According to DFT (PBEsol), Sc$_{2}$Al$_{3}$BN$_{6}$ (P3m1) has a hole mass (harmonic mean over directions) of 1.334 m_e.

At the rSCAN level, an ultrathin sheet of SnGe$_{3}$Se$_{4}$ (-1.6% biaxial strain in its plane) (remark: doubtful: it relaxed to a cell whose proportions differ from the given one's by over 8%) shows a hole mass (harmonic mean over directions) of 0.264 m_e, an energy relative to the unstrained cell of 3.943 meV/atom and a mean in-plane stress, positive in tension of -0.843 N/m.

According to LDA (VWN), Zr$_{3}$Ge$_{3}$N$_{8}$ (R$\bar{3}$m) has a hole mass (harmonic mean over directions) of 0.670 m_e.

At the DFT-LDA level, AlB$_{3}$N$_{4}$ (P$\bar{4}$m2) (-1.5% biaxial strain in the (110) plane) shows a hole mass (harmonic mean over directions) of 0.854 m_e, an energy relative to the unstrained cell of 6.822 meV/atom and a mean in-plane stress, positive in tension of -10.65 GPa.

At the DFT (PBEsol) level, caesium lead bromide (CsPbBr$_{3}$) (Amm2) shows a hole mass (harmonic mean over directions) of 0.206 m_e. Experiment gives CsPbBr3 (Pnma) a hole mass of 0.26 m_e (angle-resolved photoelectron spectroscopy).

At the PW91 level, Ge$_{2}$SSe (P2$_{1}$/m) (+3.6% biaxial strain in the (001) plane, other dimensions held) (remark: doubtful) shows a hole mass (harmonic mean over directions) of 0.683 m_e.

At the LAK level, BaSrZrHfO$_{6}$ (F$\bar{4}$3m) (remark: doubtful) shows a hole mass (harmonic mean over directions) of 1.304 m_e.

At the PBE+D3(BJ) level, Mg$_{2}$Zn$_{2}$TeSe$_{3}$ (Fmm2) (+0.75% biaxial strain in the (001) plane) shows a hole mass (harmonic mean over directions) of 0.355 m_e.

At the DFT (PBE) level, Li$_{2}$CdZnF$_{6}$ (R3) (remark: doubtful) shows a hole mass (harmonic mean over directions) of 3.391 m_e.

At the r2SCAN meta-GGA level, SnZn$_{4}$S$_{5}$ (R3m) shows a hole mass (harmonic mean over directions) of 0.925 m_e.

At the DFT-LDA level, ScInN$_{2}$ (P4/mmm) (+1% uniaxial strain along [110], other dimensions held) (remark: doubtful) shows a hole mass (harmonic mean over directions) of 0.565 m_e.

At the GLLB-SC level, Tl3AsS3 (R3m) (+6.75% shear strain between [0001] and [11-20]) shows a hole mass (harmonic mean over directions) of 0.465 m_e.